{"compound": "Eu3SnI8", "space_group": "P-3m1", "method": "the Hubbard-I limit (on PBEsol, with multiplets scaled to measurement)", "f-ion valence in the Hubbard-I approximation": 2}
{"compound": "EuNiIr", "space_group": "Imma", "method": "the Hubbard-I limit (on PBEsol, with multiplets scaled to measurement)", "f-ion valence in the Hubbard-I approximation": 3, "VB → f electron transfer energy in the Hubbard-I limit [eV]": 0.2}
{"compound": "SmPd6In", "space_group": "I4/mmm", "method": "the Hubbard-I limit (on PBEsol, with multiplets scaled to measurement)", "f-ion valence in the Hubbard-I approximation": 3, "VB → f electron transfer energy in the Hubbard-I limit [eV]": 2.0}
{"compound": "Tm2In", "space_group": "P6_3/mmc", "method": "the Hubbard-I limit (on PBEsol, with multiplets scaled to measurement)", "f-ion valence in the Hubbard-I approximation": 3, "VB → f electron transfer energy in the Hubbard-I limit [eV]": 1.3}
{"compound": "KEu2InS4", "space_group": "I-42m", "method": "the Hubbard-I limit (on PBEsol, with multiplets scaled to measurement)", "f-ion valence in the Hubbard-I approximation": 2}
{"compound": "LiNdS2", "space_group": "Pm", "method": "the Hubbard-I limit (on PBEsol, with multiplets scaled to measurement)", "f-ion valence in the Hubbard-I approximation": 3, "VB → f electron transfer energy in the Hubbard-I limit [eV]": 3.7}
{"compound": "EuSi(PO4)2", "space_group": "C2/m", "method": "the Hubbard-I limit (on PBEsol, with multiplets scaled to measurement)", "f-ion valence in the Hubbard-I approximation": 2}
{"compound": "EuPt2Al2", "space_group": "I4/mmm", "method": "the Hubbard-I limit (on PBEsol, with multiplets scaled to measurement)", "f-ion valence in the Hubbard-I approximation": 2}
{"compound": "Sm5CuBi3", "space_group": "P6_3/mcm", "method": "the Hubbard-I limit (on PBEsol, with multiplets scaled to measurement)", "f-ion valence in the Hubbard-I approximation": 3, "VB → f electron transfer energy in the Hubbard-I limit [eV]": 0.6}
{"compound": "EuHf(BO3)2", "space_group": "R-3", "method": "the Hubbard-I limit (on PBEsol, with multiplets scaled to measurement)", "f-ion valence in the Hubbard-I approximation": 2}
{"compound": "NdIrP", "space_group": "I4_1md", "method": "the Hubbard-I limit (on PBEsol, with multiplets scaled to measurement)", "f-ion valence in the Hubbard-I approximation": 3, "VB → f electron transfer energy in the Hubbard-I limit [eV]": 2.6}
{"compound": "YbFe4Al8", "space_group": "I4/mmm", "method": "the Hubbard-I limit (on PBEsol, with multiplets scaled to measurement)", "f-ion valence in the Hubbard-I approximation": 3, "VB → f electron transfer energy in the Hubbard-I limit [eV]": 0.7}
{"compound": "NaCl-type thulium mononitride", "method": "the Hubbard-I limit (on PBEsol, with multiplets scaled to measurement)", "f-ion valence in the Hubbard-I approximation": 3, "VB → f electron transfer energy in the Hubbard-I limit [eV]": 4.4}
{"compound": "europium(II) chloride fluoride", "space_group": "P4/nmm", "method": "the Hubbard-I limit (on PBEsol, with multiplets scaled to measurement)", "f-ion valence in the Hubbard-I approximation": 2}
{"compound": "EuIrCu", "space_group": "Imma", "method": "the Hubbard-I limit (on PBEsol, with multiplets scaled to measurement)", "f-ion valence in the Hubbard-I approximation": 3, "VB → f electron transfer energy in the Hubbard-I limit [eV]": 0.0}
{"compound": "EuGaAlS4", "space_group": "Ama2", "method": "the Hubbard-I limit (on PBEsol, with multiplets scaled to measurement)", "f-ion valence in the Hubbard-I approximation": 2}